Compound; Space group; System; Functional; Remark; Result; lab value
MgNiSb (magnesium nickel antimonide); F-43m; on the lattice of InNiSb; r2SCAN; -; calculated energy gap 0.0 eV; -
Cl; Fmmm; at 2 GPa; rev-vdW-DF2; without LO-TO splitting; highest-frequency Γ mode without LO–TO splitting 464 1/cm; Cl (Cmce) at ambient pressure: highest zone-centre phonon = 539 cm⁻¹ (Raman spectroscopy)
Ga3AlPAs3; Amm2; -0.75% biaxial strain in the (001) plane; GFN1-xTB (tight binding); -; volume per atom 23 Å3/atom; -
In5AlAs6 (indium aluminum arsenide); R3; -; SevenNet-0 (machine-learned potential); -; "elastic modulus C44 18.50 GPa; Hill-averaged Poisson ratio 0.314; Vickers hardness (empirical model) 2.960 GPa; isotropic aggregate VP 3.763 km s⁻¹; polycrystalline transverse sound velocity 1.961 km s⁻¹; Debye temperature from elastic constants 213.8 K"; -
Ti-Fe-Ni-Al compound TiFeNiAl; F-43m; +4.5% biaxial strain in the (001) plane; PBEsol; -; lowest zone-center optical phonon frequency (negative if imaginary) 186.5 1/cm; -
Ag2ZnSiS4; Pc; -2% uniaxial strain along [001]; LDA; -; calculated energy gap 1.9 eV; unstrained Ag2ZnSiS4 (monoclinic, Pc): band gap = 3.28 eV (direct)
Sr2ScRuO6 (strontium scandium ruthenium oxide); Fm-3m; -; HSE06; not the ground state; volume per atom 13 Å3/atom; -
ScZrN2 (scandium zirconium nitride); P4/mmm; -1.5% uniaxial strain along [110]; HISS; -; volume per atom 11 Å3/atom; -
NbSiC2; P63mc; -; r2SCAN; -; density of states within about 0.2 eV of the Fermi energy 0.419 states/eV per atom; -
Hg2I4BrCl; P1; -; PET-MAD-S 1.6+D3(BJ) (machine-learned potential); -; volume per atom 37 Å3/atom; -
In4AlPAs4; Imm2; -; r2SCAN+D4; -; conduction-band effective mass 0.05 m₀; -
MoPt2-type VPt2; -; -1.5% biaxial strain in the (010) plane; HSE06; -; volume per atom 14 Å3/atom; unstrained VPt2 (Immm): volume = 14.39 Å³/atom (diffraction)
Ge3TiO8; Pmmm; on the lattice of Ge3SiO8; HSE06; -; calculated energy gap 3.3 eV; -
ordered TiSe1.25Te0.75; P3m1; -; rVV10; without LO-TO splitting; highest-frequency Γ mode without LO–TO splitting 284 1/cm; -
ordered Mg0.25Hg0.75Te; R3m; -; r2SCAN; doubtful; "orientation-averaged phonon thermal conductivity at 300 K 1.084 W m⁻¹ K⁻¹; lattice thermal conductivity κL along c at 300 K 0.650 W m⁻¹ K⁻¹; lattice thermal conductivity (κxx + κyy + κzz)/3 at 300 K with one isotope per element 1.090 W m⁻¹ K⁻¹"; -
AgBiW2O8 (silver bismuth tungsten oxide); P-1; -; PBEsol; -; "hole effective mass (harmonic mean over directions) 1.781 m₀; shear modulus (VRH average) 39.37 GPa; aggregate Young's modulus Y (VRH) 102.6 GPa; Hill-averaged Poisson ratio 0.303; isotropic aggregate VP 4.090 km s⁻¹"; -
LiFeSn2O6 (lithium iron tin oxide); R3; -; vdW-DF-cx+U; not the ground state; "hole effective mass (harmonic mean over directions) 1.895 m₀; largest local magnetic moment (spin contribution) 4.293 Bohr magnetons"; -
ordered ErP0.25Sb0.75; Cmmm; -; PET-OMat-S (machine-learned potential); -; volume per atom 27 Å3/atom; -
GaAl4Sb3As2; R3m; -; r2SCAN; -; calculated minimum direct band gap 0.247 eV; -
NbAs (niobium arsenide); I41md; +2.4% biaxial strain in the (100) plane, other dimensions held; PBEsol; -; "energy difference ΔE with respect to the unstrained lattice 21.73 meV atom⁻¹; half-trace of the in-plane stress tensor (compression negative) 8.107 GPa"; -
LaZn3Ge; I4mm; -; PBEsol; -; bulk resistivity at room temperature 24 micro-ohm cm; -
LaRuGeN; P4/nmm; -; HSE06; -; bulk modulus B 144 GPa; -
In-Au-Zn compound In3Au4Zn; P4/mmm; -; PET-MAD-S 1.6 (machine-learned potential); without LO-TO splitting; highest-frequency Γ mode without LO–TO splitting 136 1/cm; -
LaAlSe2 (lanthanum aluminum selenide); Pmn21; -; r2SCAN; without LO-TO splitting; highest-frequency Γ mode without LO–TO splitting 346 1/cm; -